Benchmark for ErCu(TeO3)2Br (P21/c)

Volume
- calculated, r2SCAN+U: 16.78 Å³/atom
- calculated, r2SCAN: 16.73 Å³/atom
- experiment: 16.88 Å³/atom (293 K, diffraction)